Computed values

At the r2SCAN0 level, cubic SiP2O7 (space group Pa-3) shows a theoretical minimum direct band gap of 9.35 eV.
According to DFT (PBE), β-pyrochlore RbOs2O6 has a longitudinal sound speed of 5.88 km s⁻¹, a shear wave velocity of 3.43 km s⁻¹ and a Debye temp. of 461 K. When RbOs2O6 (Fd-3m) is measured, the Debye temperature is 186 K (β-pyrochlore).
At the r2SCANh level, Rb3Sb2Br9 (space group P-3m1) shows a formation enthalpy of -1.30 eV atom⁻¹.
At the r2SCAN+D3 level, α-AgGaO2 (space group R-3m) shows a bulk elastic modulus of 165 GPa. In experiments on it, the bulk modulus is 172 GPa (delafossite, powder, high-pressure X-ray diffraction).
According to DFT (PBE), seligmannite (PbCuAsS3) has a cell volume per atom of 23.9 Å^3/atom. As measured, PbCuAsS3 (Pmn21) has a volume of 22.49 Å³/atom (diffraction).
At the BEEF-vdW level, CeCo3B2 (space group P6/mmm) shows a longitudinal sound speed of 6.45 km s⁻¹, a shear wave velocity of 3.66 km s⁻¹ and a Debye temp. of 540 K. Experimentally, CeCo3B2 (P6/mmm) has a Debye temperature of 278 K (calorimetric, specific heat).
At the revPBE level, Pd2MnSn (space group Fm-3m) shows a Mn spin moment of 4.03 μB. As measured, Pd2MnSn (Fm-3m) has an ordered moment of 4.23 μB (for Mn, magnetic and neutron diffraction study).
At the optB86b-vdW level, braunite Mn7SiO12 shows a theoretical band-gap energy of 0.13 eV.
According to revPBE, calcite (CaCO3) has a C33 of 77.5 GPa, a C44 of 28.4 GPa and a C66 of 41.1 GPa. Measurements on it find a C33 of 83.1 GPa (calcite, single crystal, 298 K), a C44 of 33.5 GPa (calcite) and a C66 of 43.3 GPa (calcite, single crystal).
At the rev-vdW-DF2 level, Cs2MgGe3Se8 (space group P212121) shows a formation enthalpy of -0.72 eV atom⁻¹.
According to DFT (r2SCAN), Mo2BC (space group Cmcm) has a longitudinal sound speed of 8.30 km s⁻¹, a shear wave velocity of 4.76 km s⁻¹ and a Debye temp. of 721 K. As measured, Mo2BC (Cmcm) has a Debye temperature of 529 K (orthorhombic, calorimetric, counted per Mo atom only).
According to vdW-DF-cx, rutile MnF2 has a longitudinal sound speed of 5.63 km s⁻¹, a shear wave velocity of 2.62 km s⁻¹ and a Debye temp. of 362 K. Experiment gives MnF2 (P42/mnm) a longitudinal speed of sound of 5.71 km/s (rutile, polycrystal), a transverse speed of sound of 2.764 km/s (rutile, 293 K, Hill average of single-crystal constants, pulse ultrasonic) and a Debye temperature of 402.7 K (rutile, 300 K, from elastic constants, Hill average of single-crystal constants, pulse ultrasonic).
According to r2SCAN0, orthorhombic perovskite TmFeO3 (remark: in its own antiferromagnetic order; 4f moments left out) has a total magnetic moment per atom of 0.00 μB per atom.
According to HSE06+D3, EuPO4 (space group P21/c) has an a of 6.307 Å, a lattice constant b of 6.837 Å, a lattice parameter c of 7.974 Å and a β of 126.33 °. In experiments on it, b = 6.864 Å (powder X-ray diffraction, on the paper's own axes).
At the SCAN level, YAlO3 (space group Pnma) shows a cell volume per atom of 10.1 Å^3/atom. When YAlO3 (P63/mmc) is measured, the volume is 12.34 Å³/atom (diffraction).
According to DFT (PBEsol), 2H-WSe2 (space group P63/mmc) has a theoretical band-gap energy of 1.01 eV. Experimentally, it has a band gap of 1.2 eV (indirect).
At the DFT (PBEsol) level, tetragonal Na3PS4 (space group P-421c) shows a cell volume per atom of 20.9 Å^3/atom. Experimentally, it has a volume of 21.44 Å³/atom (300 K, diffraction).
At the PBE0 level, Cu2O(SO4) (space group C2/m) (remark: in its own antiferromagnetic order) shows a total magnetic moment per atom of 0.00 μB per atom. In the lab, CuS0.5O2.5 (alloy, C2/m) shows a saturation moment per atom of 0.0575 μB (along b, 1.5 K, neutron diffraction).
At the DFT (r2SCAN) level, hexagonal P4O10 shows an a of 10.673 Å and a lattice parameter c of 13.555 Å. Experimentally, it has a = 10.31, c = 13.3 Å (metastable rhombohedral, hexagonal axes).
At the hybrid DFT (HSE06) level, zinc-blende GaAs (space group F-43m) (remark: of the electrons alone, at long wavelengths) shows a refraction index of 3.31 and an optical anisotropy Δn of 0.000. When it is measured, the refractive index is 3.3 (below the gap).
According to DFT (LDA), B2 CoAl has an a of 2.794 Å. In the lab, it shows a = 2.862 Å (CsCl type).
According to DFT (PBE), Lu5Sn3 (space group P63/mcm) has a formation enthalpy of -0.65 eV atom⁻¹.
According to r2SCAN+rVV10, pyrite-type RuO2 has a cell volume per atom of 9.4 Å^3/atom. Experiment gives RuO2 (P42/mnm) a volume of 10.46 Å³/atom (diffraction).
According to DFT (PBEsol), CoB (space group Pnma) has an a of 5.082 Å, a lattice constant b of 3.051 Å and a lattice parameter c of 3.885 Å. When CoB (Pnma) is measured, a = 5.247, b = 3.045, c = 3.954 Å (Guinier powder XRD, on the paper's own axes).